With DFT-r2SCAN, we obtain for Al2Ag5 (I4/mmm) (at 2.5 GPa) a lattice constant a of 3.154 Å, a lattice constant c of 22.73 Å, a density of 8.713 g/cm³ and a mean distance to the nearest neighbour of 2.715 Å.

Experimentally, C5H9NO3S (P1) has a = 5.09, b = 5.884, c = 6.521 Å (295 K, X-ray diffraction, on the paper's own axes). With r2SCAN+D3(BJ), we obtain for C5H9NO3S (P1) (at 1.5 GPa) a lattice constant a of 4.850 Å, a lattice constant b of 5.544 Å, a lattice constant c of 6.242 Å, a density of 1.709 g/cm³, a mean distance to the nearest neighbour of 1.135 Å and a longest distance from O to its first shell of neighbours of 1.251 Å.

With HSE06+D3, we obtain for CdI2-type NiO2 (+0.8% uniaxial strain along [1-100]) a lattice constant a of 2.776 Å, a density of 4.950 g/cm³, a mean distance to the nearest neighbour of 1.847 Å, a shortest distance from Ni to its first shell of neighbours of 1.847 Å, a longest distance from Ni to its first shell of neighbours of 1.852 Å and a mean transverse strain of -0.115 %.

With DFT-r2SCAN, we obtain for In2B2PAs3 (Cm) (-0.75% biaxial strain in the (010) plane) a lattice constant a of 13.63 Å, a lattice constant b of 3.775 Å, a lattice constant c of 6.704 Å, a density of 5.396 g/cm³, a mean distance to the nearest neighbour of 2.205 Å and a shortest distance from In to its first shell of neighbours of 2.500 Å.

With DFT-HSE06, we obtain for Zr3Sr2O8 (C2/m) (at 12 GPa) a lattice constant a of 11.31 Å, a lattice constant b of 6.425 Å, a lattice constant c of 5.376 Å, a density of 5.261 g/cm³, a mean distance to the nearest neighbour of 2.092 Å and a shortest distance from Zr to its first shell of neighbours of 2.017 Å.

Calculations on NiPtIr2 (I-4m2) with DFT-r2SCAN yield a lattice constant a of 3.786 Å, a lattice constant c of 7.585 Å, a density of 19.49 g/cm³, a mean distance to the nearest neighbour of 2.677 Å and a shortest distance from Pt to another atom of 2.677 Å.

With DFT-r2SCAN, we obtain for Cu5Ta (P-62m) a lattice constant a of 4.488 Å, a lattice constant c of 4.346 Å, a density of 10.93 g/cm³, a mean distance to the nearest neighbour of 2.576 Å, a shortest distance from Ta to its first shell of neighbours of 2.591 Å and a longest distance from Ta to its first shell of neighbours of 2.658 Å.

With DFT-r2SCAN, we obtain for SnNi7 (P-6m2) (-2.4% biaxial strain in the (0001) plane) a lattice constant a of 4.971 Å, a lattice constant c of 4.223 Å, a density of 9.730 g/cm³, a mean distance to the nearest neighbour of 2.438 Å, a shortest distance from Sn to its first shell of neighbours of 2.486 Å and a longest distance from Sn to its first shell of neighbours of 2.590 Å.